Crystal  Symmetry  Case  Functional  Remark  Result  observed
scandium aluminate  R32  (11-20) biaxial strain, ε = -1.5%  rigid-ion Morse (force field)  -  E(ε) − E(0) 5.829 meV/atom; avg. in-plane stress (+ = tension) -6.278 GPa  -
niobium dioxide  Fm-3m  at 6 gigapascals  GGA-PBEsol  -  lowest optical-branch frequency at the BZ center (negative for an imaginary mode) 294.2 cm⁻¹  -
PbBi2Te4  -  atomically thin sheet  PW91  -  E_vac − E_CBM 4.49 eV  -
SnGeSiO6  P2  -  LDA  -  cell length a 5.340 Å; unit cell dimension b 5.971 Å; c-axis lattice parameter 5.447 Å; volumetric mass density 3.433 g/cm³; average distance from each atom to its closest neighbor 1.688 Å; lattice angle β of the conventional cell 118.5 °  -
CuSnO2  P4mm  -  LDA  doubtful: it relaxed to a cell whose proportions differ from the given one's by over 8%  bulk modulus B 58 GPa  -
Si8Ge7C  F-43m  (001) biaxial strain, ε = +1%  GGA-PBEsol  -  electronic DOS in a window of about ±0.4 eV centered on the Fermi energy 0.105 states/eV per atom; E(ε) − E(0) 1.710 meV/atom; avg. in-plane stress (+ = tension) 1.452 GPa  -
cubic strontium titanate  Pm-3m  -  MACE-MPA-0 (machine-learned potential)  -  bulk modulus B 174 GPa  bulk modulus = 183 GPa (cubic, polycrystal, 293 K, isotropic average from single-crystal data)
SiGa  I-4m2  -  GGA-PBE  -  electronic DOS in a window of about ±0.2 eV centered on the Fermi energy 0.450 states/eV per atom; average Fermi velocity 11.30 10⁵ m/s  -
tantalum pentoxide  I4/mmm  at 2 gigapascals  r²SCAN  -  atomic volume 18.6 A^3/atom  Ta2O5 (Pmmm) at ambient pressure: volume = 12.73 Å³/atom (diffraction)
In2Ga2SSe3  -  atomically thin sheet  GGA-PBE  doubtful  E_vac − E_VBM 6.13 eV  -
CoNiGeSi  Pmn2_1  -  r²SCAN  -  electronic DOS in a window of about ±0.2 eV centered on the Fermi energy 0.324 states/eV per atom  -
TiWAl4  Amm2  -  PW91  -  atomic volume 15.8 A^3/atom  -